Computed values

We ran PET-MAD-S 1.6 (machine-learned potential) on Cd2ZnSSe2 in P3m1 and found that its ΔH_f is -0.80 eV per atom. We ran DFT-HSE06 on Nb2Ni3RhAl6 in I4mm and found that its DOS within ~0.4 eV of E_F is 0.359 states/eV per atom. We ran MACE-MPA-0 (machine-learned potential) on Ca4AsSbO in I4mm (+0.8% equibiaxial strain in (100)) and found that its average volume per atom is 25.3 Å³/atom. We ran MACE-MPA-0 (machine-learned potential) on BaSrCa2As2O in I4mm and found that its G_H is 29.68 GPa, its Hill-averaged Young's modulus is 72.60 GPa, its C11 is 92.27 GPa, its C12 is 31.95 GPa, its C13 is 19.96 GPa and its C33 is 70.89 GPa. We ran rigid-ion Morse (force field) on BaMg2O3 in Immm (+1.6% (100) biaxial strain, out-of-plane dimension fixed) and found that its energy relative to the unstrained structure is 4.817 meV per atom and its ⟨σ_∥⟩ (tension positive) is 3.484 GPa. We ran DFT-HSE06 on zirconium germanate in Cmmm (+3% equibiaxial strain in (001)) and found that its calculated min. direct gap is 2.974 eV. When MgTi2O4 in Cmcm is calculated with DFT-r2SCAN, the DOS within ~0.4 eV of E_F is 0.424 states/eV per atom and the Γ-point frequency of the computational cell's topmost phonon branch is 639.0 cm^-1. We ran DFT-PBEsol on Zn3AsBr2Cl in Pm and found that its ΔH_f is -0.71 eV per atom. We ran PET-OMat-S (machine-learned potential) on BeZn2 in I4/mmm (remark: without LO-TO splitting) and found that its highest phonon wavenumber at q = 0 (without LO–TO splitting) is 335 cm^-1. We ran PET-MAD-S 1.6 (machine-learned potential) on BaO in P63/m and found that its lattice thermal conductivity at 300 K, averaged over x, y and z is 2.251 W m-1 K-1, its κ_lat ⊥ c at 300 K is 1.404 W m-1 K-1, its κ_L,c(300 K) is 3.946 W m-1 K-1 and its mean phonon thermal conductivity κ_ph at 300 K, excluding phonon-isotope scattering is 2.255 W m-1 K-1. In the lab, BaO (Fm-3m) shows a thermal conductivity of 3 W/(m K) (ceramic, 298 K) and a thermal conductivity of 3 W/(m K) (300 K, experimental value quoted from Landolt-Börnstein). When Mg2Si2P3Bi in C2 is calculated with DD-r2SCANH, the calculated band gap is 1.58 eV. We ran MACE-MPA-0 (machine-learned potential) on Li5PTe in P4/mmm (remark: without LO-TO splitting) and found that its highest phonon wavenumber at q = 0 (without LO–TO splitting) is 438 cm^-1. When PdSeO4 in C2/c (+3.6% uniaxial strain along [100]) is calculated with DFT-PBEsol, the energy relative to the unstrained structure is 1.154 meV per atom and the uniaxial stress (+ tensile, − compressive) is 0.720 GPa. When PbZn3S4 in I-42m is calculated with GLLB-SC, the electron band mass is 0.35 m0. When Mo2RuIr5Al4 in I4/mmm (+0.8% uniaxial strain along [100]) is calculated with PET-MAD-S 1.6 (machine-learned potential), the average volume per atom is 14.0 Å³/atom. When Ag2HgSnS2Se2 in Fmm2 (-2.4% equibiaxial strain in (001)) is calculated with DFT-PBEsol, the average volume per atom is 25.2 Å³/atom. We ran DFT-PBEsol on HfTaVSi6 in P2 and found that its average volume per atom is 14.2 Å³/atom. When silicon carbide in Cmmm (-0.8% equibiaxial strain in (001)) is calculated with r2SCAN+D3(BJ), the distance from carbon to the furthest atom in its first coordination sphere is 1.367 Å and the strain perpendicular to the (001) plane is 0.219 %. We ran rigid-ion Morse (force field) on ilmenite-type ZnSnO3 in R-3 (+3.6% uniaxial strain along [0001]) (remark: without LO-TO splitting) and found that its highest phonon wavenumber at q = 0 (without LO–TO splitting) is 734 cm^-1. When Ba2GaAl in R3m (+1.5% biaxial strain in the (0001) plane) is calculated with DFT-PBEsol (remark: doubtful), the average Fermi velocity is 2.336 10⁵ m/s. We ran DD-r2SCANH on gallium vanadate in Cmcm and found that its calculated band gap is 5.76 eV. When Cd4S2SeTe in P3m1 is calculated with M11, the calculated band gap is 5.25 eV. We ran DFT-r2SCAN on CsLiZnTe2 in P3m1 and found that its ΔH_f is -0.98 eV per atom. We ran B3PW91 on cubic inverse perovskite Ca3GeO and found that its calculated band gap is 0.86 eV. In the lab, Ca3GeO (Imma) shows an optical gap of 0.8 eV (from a Tauc plot for a direct gap, at room temperature, by diffuse reflectance, on a pressed powder). When RbNaCdTe2 in I-4m2 is calculated with DFT-r2SCAN, the electron band mass is 0.19 m0. When OsAu5 in Cmmm is calculated with DFT-PBEsol, the DOS within ~0.2 eV of E_F is 0.795 states/eV per atom, the G_H is 37.61 GPa, the Hill-averaged Young's modulus is 106.2 GPa, the Poisson's ratio (Hill) is 0.412, the longitudinal acoustic velocity (polycrystalline average) is 3.573 km/s and the polycrystalline transverse sound velocity is 1.380 km/s. We ran DFT-PBEsol on Zr6PtSi2 in P-62m and found that its incompressibility is 136 GPa. We ran PET-OMAD-S (machine-learned potential) on LaSi2TaO8 in I-4m2 and found that its incompressibility is 192 GPa. We ran PBEsol on HSE06 bands + SOC on AlBN2 in R3m (+1.6% uniaxial strain along [0001]) and found that its orientation-averaged electron mobility at 300 K is 261.3 cm2/V·s, its electron mobility μ_e in the loading direction at T = 300 K is 357.1 cm2/V·s, its average μ_e perpendicular to the stress direction at T = 300 K is 213.4 cm2/V·s, its μ_h (300 K, directional average) is 40.26 cm2/V·s, its longitudinal hole mobility μ_h (along the stress, T = 300 K) is 10.96 cm2/V·s and its average hole mobility perpendicular to the stress at 300 K is 54.91 cm2/V·s. We ran PET-OMAD-S (machine-learned potential) on double perovskite barium zinc tungstate (+1.2% equibiaxial strain in (110)) and found that its lowest ω_opt(Γ) (< 0 if imaginary) is 97.55 cm^-1. We ran DFT-PBEsol on Pd3In in P6_3/mmc and found that its C33 is 284.4 GPa, its C44 is 41.05 GPa, its Poisson's ratio (Hill) is 0.382, its longitudinal acoustic velocity (polycrystalline average) is 4.482 km/s, its polycrystalline transverse sound velocity is 1.962 km/s and its θ_D from the mean sound velocity is 263.5 K. We ran PET-OMat-S (machine-learned potential) on CaAgZnSi2 in I-4m2 and found that its incompressibility is 72 GPa.